Simulation summary

According to r2SCAN meta-GGA, rock-salt LaAs [Fm-3m] has a volume of 29.8 Å³ per atom. In the lab, it shows a volume of 28.72 Å³/atom (diffraction).
According to PBE+D3(BJ), tin monoxide (SnO) [Pmn2$_{1}$, no. 31] (+2% strain applied along the [001] axis) (remark: doubtful) has a lattice constant c of 3.990 Å.
According to GLLB-SC, delafossite CuInO2 [R-3m] has a theoretical smallest direct gap of 2.020 eV.
At the rigid-ion Morse (force field) level, Sr$_{3}$ZrTi$_{2}$O$_{9}$ [P$\bar{3}$m1, no. 164] (ε$_{biax}$ = +1.5% in the (11$\bar{2}$0) plane, all other strains zero) shows an energy relative to the unstrained cell of 6.974 meV/atom and a mean in-plane stress, positive in tension of 5.596 GPa.